{"compound": "Bi₂F₁₃Mn₂Tl₃", "space_group": "P1", "method": "r2SCAN", "remark": "the magnetic order is undecided", "magnetic moment per atom [μB/atom]": 0.00}
{"compound": "CsPbI3", "space_group": "P63/mmc", "method": "r2SCAN+rVV10", "theoretical density [g/cm3]": 5.10, "energy relative to competing phases [meV/atom]": 39, "atomization energy per atom [eV/atom]": 2.80}
{"compound": "CuF₇FeSr", "space_group": "C2/c", "method": "HSE06", "theoretical smallest valence-to-conduction band separation at the same k-point [eV]": 4.33}
{"compound": "Ir₂S₄Zn", "space_group": "Fd-3m", "method": "r2SCAN", "mean atomic volume [A^3/atom]": 17.8}
{"compound": "AlGaTe₄Zn₂", "space_group": "I-42m", "method": "r2SCAN+rVV10", "magnetic moment per atom [μB/atom]": 0.00}
{"compound": "LaMn3N", "space_group": "Pm-3m", "method": "r2SCAN", "formation enthalpy [eV/atom]": -0.01}
{"compound": "Co₃F₁₂Mn", "space_group": "P-1", "method": "HSE06", "formation enthalpy [eV/atom]": -2.36}
{"compound": "CMn₃P", "space_group": "I4/mcm", "method": "r2SCAN", "mean atomic volume [A^3/atom]": 11.3}
{"compound": "CdCl₄Zn", "space_group": "I-4", "method": "r2SCAN+rVV10", "theoretical density [g/cm3]": 3.38, "energy relative to competing phases [meV/atom]": 59, "atomization energy per atom [eV/atom]": 2.74}
{"compound": "Cl₄HgPd", "space_group": "P-42₁m", "method": "r2SCAN+rVV10", "theoretical density [g/cm3]": 4.79, "energy relative to competing phases [meV/atom]": 57, "atomization energy per atom [eV/atom]": 2.46}
{"compound": "CaS₂Sn", "space_group": "P4/nmm", "method": "r2SCAN+rVV10", "theoretical density [g/cm3]": 3.90, "energy relative to competing phases [meV/atom]": 63, "atomization energy per atom [eV/atom]": 4.40}
{"compound": "AgAlCs₂F₆", "space_group": "Fm-3m", "method": "r2SCAN0", "mean atomic volume [A^3/atom]": 16.2}
{"compound": "MnO₆Os₂", "space_group": "R3", "method": "r2SCAN+U", "formation enthalpy [eV/atom]": -1.34}
{"compound": "GdH2Cl", "space_group": "R-3m", "method": "r2SCAN+rVV10", "magnetic moment per atom [μB/atom]": 0.00}
{"compound": "potassium hexafluorostannate(IV) (K₂SnF₆)", "space_group": "Fm-3m", "method": "PBE0", "theoretical E_g [eV]": 8.76}
{"compound": "Ta₅V₁₆Zr₃", "space_group": "P-43m", "system": "spin polarisation off", "method": "r2SCAN", "modulus of rigidity (G) [GPa]": 12.2, "E-modulus [GPa]": 35.7}
{"compound": "Be₂Mn₄Ni₄P", "space_group": "P4/nmm", "method": "r2SCAN+rVV10", "remark": "the magnetic order is undecided", "magnetic moment per atom [μB/atom]": 0.31}
{"compound": "HfOBr2", "space_group": "P63/mmc", "method": "HSE06", "theoretical smallest valence-to-conduction band separation at the same k-point [eV]": 3.48}
{"compound": "nickel diphosphide (NiP₂)", "space_group": "P2₁/c", "experiment": "NiP2 (C2/c): formation enthalpy = -129 kJ/mol (powder, thermochemical tables)", "method": "r2SCAN", "formation enthalpy [eV/atom]": -0.32}
{"compound": "MgZn2AlN3", "space_group": "P2/m", "method": "r2SCAN", "mean atomic volume [A^3/atom]": 11.3}
{"compound": "Co₉P", "space_group": "R32", "method": "r2SCAN", "magnetic moment per atom [μB/atom]": 1.56}
{"compound": "FeO₈TaV₂", "space_group": "P2/m", "method": "r2SCAN+U", "theoretical density [g/cm3]": 6.11, "energy relative to competing phases [meV/atom]": 21}
{"compound": "CoI₆", "space_group": "P4₂/n", "method": "r2SCAN+U", "maximum local moment m_max [μ_B]": 2.58, "magnetisation μ_0M [T]": 0.00, "energy of the lowest non-ferromagnetic order relative to the ferromagnetic state [meV per magnetic atom]": -1}
{"compound": "Li₃O₅V₂", "space_group": "P-1", "method": "r2SCAN+U", "magnetic moment per atom [μB/atom]": 0.00}